Cs$_{4}$NiAs$_{2}$Cl$_{12}$ (R$\bar{3}$m) | DFT-PBE | largest local magnetic moment (spin contribution): 1.409 μB
Tl$_{3}$SbS$_{3}$ (R3m), shear strain of +4.5% between the [0001] and [1$\bar{1}$00] directions | DFT-PBEsol (remark: doubtful: the k-points may have missed a band edge, or a crossing of bands) | electron effective mass: 0.27 m_0; vs experiment: unstrained Tl3SbS3 (R3m): electron mass = 0.12 m_e (10 K, from exciton line shapes in wavelength-modulated reflection)
Ru$_{2}$NiSi$_{6}$ (I4/mmm) | PET-OMat-S (machine-learned potential) | minimum optical phonon frequency ω$_{min}$ at the Γ point (imaginary modes negative): 95.08 cm-1
hexagonal InGaO3 (P63/mmc), on the lattice of LuGaO3 | DFT-PBEsol | mean nearest-neighbour (NN) spacing: 1.983 Å | ⟨d⟩ from the In site to its 6 NNs: 2.202 Å
Al$_{2}$NP (P3m1) | DFT-PBEsol | bulk modulus: 117 GPa
FeCo$_{3}$ (Pmm2) | MEAM (force field) | atomic volume: 11.3 A^3/atom
Zr$_{2}$Ir (I4/mcm), (001) biaxial strain, ε = +0.5% | DFT-PBEsol | mean density of states in a window of roughly ±0.2 eV centred on E$_{F}$: 1.202 states/eV per atom | strain-induced change in total energy: 0.912 meV atom⁻¹ | avg. in-plane stress (+ = tension): 1.465 GPa
GePbCSn (Pmm2), at 4.5 GPa | DFT-PBEsol | atomic volume: 21.8 A^3/atom
gadolinia (P6/mmm) | DFT-PBEsol | density ρ: 6.287 g cm⁻³ | mean nearest-neighbour (NN) spacing: 2.316 Å | lattice parameter a: 5.992 Å | c-axis lattice parameter: 3.079 Å | ⟨d⟩ from the Gd site to its 6 NNs: 2.316 Å; vs experiment: Gd2O3 (Ia-3): density = 7.407 g/cm³ (291 K, pycnometry)
cubic caesium antimonide, 1 GPa | DFT-PBEsol | directionally averaged hole effective mass (harmonic mean): 0.583 m_0
ordered InP$_{0.2}$As$_{0.4}$Sb$_{0.4}$ (R3m), (0001) biaxial strain, ε = +1% | DFT-PBE | atomic volume: 32.1 A^3/atom
perovskite potassium nickel trifluoride, (001) biaxial strain, ε = +1.5% | LDA+U (remark: not the ground state) | largest local magnetic moment (spin contribution): 1.872 μB | strain-induced change in total energy: 2.812 meV atom⁻¹ | avg. in-plane stress (+ = tension): 3.047 GPa; vs experiment: unstrained KNiF3 (perovskite, Pm-3m): ordered moment = 1.9 μB (for Ni, neutron diffraction)